{"compound": "Ga2ThBr6", "space_group": "Pnnm", "method": "r²SCAN+rVV10", "remark": "has imaginary modes; without LO-TO splitting", "maximum zone-center phonon frequency (no LO-TO splitting) [cm-1]": 190}
{"compound": "Cu3Au-type Pt₃Sn", "method": "r2SCAN", "remark": "has imaginary modes; without LO-TO splitting", "maximum zone-center phonon frequency (no LO-TO splitting) [cm-1]": 171}
{"compound": "orthorhombic ZrMo₂O₈", "method": "r2SCAN", "remark": "without LO-TO splitting", "maximum zone-center phonon frequency (no LO-TO splitting) [cm-1]": 1015}
{"compound": "TiMn2", "space_group": "P63/mmc", "method": "r2SCAN", "remark": "without LO-TO splitting", "maximum zone-center phonon frequency (no LO-TO splitting) [cm-1]": 375}
{"compound": "ZnNiP₂O₇", "space_group": "P2₁/c, no. 14", "method": "r²SCAN+U", "remark": "without LO-TO splitting", "maximum zone-center phonon frequency (no LO-TO splitting) [cm-1]": 1229}
{"compound": "YScO₂(O₂)", "space_group": "Cm, no. 8", "method": "r2SCAN", "remark": "without LO-TO splitting", "maximum zone-center phonon frequency (no LO-TO splitting) [cm-1]": 921}
{"compound": "Bi₃TiNbO₉", "space_group": "I4mm, no. 107", "method": "r2SCAN", "remark": "has imaginary modes; without LO-TO splitting", "maximum zone-center phonon frequency (no LO-TO splitting) [cm-1]": 816}
{"compound": "KGdS2", "space_group": "R-3m", "method": "r²SCAN+rVV10", "remark": "without LO-TO splitting", "maximum zone-center phonon frequency (no LO-TO splitting) [cm-1]": 271}
{"compound": "ScTaO4", "space_group": "Pnc2", "method": "r2SCAN", "remark": "without LO-TO splitting", "maximum zone-center phonon frequency (no LO-TO splitting) [cm-1]": 856}
{"compound": "Ba₃MnHf₂O₉", "space_group": "P-3m1, no. 164", "method": "r²SCAN+U", "remark": "without LO-TO splitting", "maximum zone-center phonon frequency (no LO-TO splitting) [cm-1]": 790}
{"compound": "CaIrO3", "space_group": "P6322", "method": "r2SCAN", "remark": "has imaginary modes; without LO-TO splitting", "maximum zone-center phonon frequency (no LO-TO splitting) [cm-1]": 653, "expt.": "CaIrO3 (Cmcm): highest zone-centre phonon 712 cm⁻¹ (powder, Raman spectroscopy)"}
{"compound": "Sr2InWO6", "space_group": "P21/c", "method": "r²SCAN+U", "remark": "without LO-TO splitting", "maximum zone-center phonon frequency (no LO-TO splitting) [cm-1]": 804}
{"compound": "Ni₃Cr₂O₈", "space_group": "C222₁, no. 20", "method": "r²SCAN+U", "remark": "without LO-TO splitting", "maximum zone-center phonon frequency (no LO-TO splitting) [cm-1]": 845}
{"compound": "SrCaZnP2", "space_group": "Cmc21", "method": "r2SCAN", "remark": "without LO-TO splitting", "maximum zone-center phonon frequency (no LO-TO splitting) [cm-1]": 299}
{"compound": "LuMoO₄Cl", "space_group": "P-1, no. 2", "method": "r2SCAN", "remark": "without LO-TO splitting", "maximum zone-center phonon frequency (no LO-TO splitting) [cm-1]": 968}
{"compound": "Bi₄SnS₇", "space_group": "P-3m1, no. 164", "method": "r²SCAN+rVV10", "remark": "without LO-TO splitting", "maximum zone-center phonon frequency (no LO-TO splitting) [cm-1]": 266}